First-principles data

Q: What does DD-RSH-CAM give for Mg$_{2}$CdZn$_{3}$O$_{6}$ (space group P3m1)?
A: The calculated smallest direct gap is 4.462 eV.

Task: estimate the r2SCANh result for KRb3Ag4Se4 (space group I4mm) (+5.4% shear strain between [001] and [110]).
Answer: calculated smallest direct gap 1.498 eV, energy relative to the unstrained cell 2.515 meV/atom and shear stress 0.538 GPa

Task: estimate the r2SCAN+rVV10 result for GeO$_{2}$ (space group Pna2$_{1}$) (+1% [100] uniaxial strain).
Answer: calculated smallest direct gap 4.465 eV
When unstrained GeO2 (rutile, P42/mnm) is measured, the band gap is 4.68 eV (10 K, optical absorption).

Q: What does optB88-vdW give for CdSe (space group R3m) (with the lattice vectors of CdS)?
A: The calculated smallest direct gap is 0.776 eV.
Experimentally, unstrained CdSe (α, P63mc) has a band gap of 1.74 eV (298 K).

Task: estimate the rev-vdW-DF2 result for HfSeH$_{2}$ (space group R3m) (-1.5% isotropic strain within the (0001) plane) (remark: doubtful: the gap is so narrow that the bands may be crossed or inverted).
Answer: calculated smallest direct gap 0.473 eV

Task: estimate the hybrid DFT (HSE06) result for CoGaS (space group Pmn21) (on the lattice of IrGaS) (remark: doubtful).
Answer: calculated smallest direct gap 0.533 eV

Task: estimate the DFT-PBEsol result for P2Se5 (space group Fdd2) (on the lattice of As2Se5).
Answer: calculated smallest direct gap 2.003 eV

Q: What does hybrid DFT (HSE06) give for Ruddlesden-Popper Sr$_{2}$TiO$_{4}$ (space group I4/mmm)?
A: The calculated smallest direct gap is 3.695 eV.

Q: What does RS-DDH give for La$_{2}$ZnHfO$_{6}$ (space group R-3)?
A: The calculated smallest direct gap is 6.444 eV.

Q: What does HSE12s give for half-Heusler ZrIrAs?
A: The calculated smallest direct gap is 1.220 eV.

Task: estimate the hybrid DFT (HSE06) result for Cd$_{4}$Zn$_{2}$STe$_{5}$ (space group P3m1).
Answer: calculated smallest direct gap 1.039 eV

Q: What does hybrid DFT (HSE06) give for SbAsN$_{6}$ (space group R3)?
A: The calculated smallest direct gap is 1.899 eV.

Q: What does hybrid DFT (HSE06) give for BeCu$_{2}$Cl$_{4}$ (space group I-42m)?
A: The calculated smallest direct gap is 4.052 eV.

Task: estimate the PBEsol+D3(BJ) result for Mg$_{3}$CdO$_{4}$ (space group P3m1).
Answer: calculated smallest direct gap 1.171 eV

Task: estimate the HSE06+D3 result for SiCl$_{3}$ (space group R-3) (at 6 gigapascals).
Answer: calculated smallest direct gap 6.279 eV

Task: estimate the HSE06+D3(BJ) result for MoSTe (space group R3m) ((0001) in-plane biaxial strain of +2%, no out-of-plane cell relaxation).
Answer: calculated smallest direct gap 1.652 eV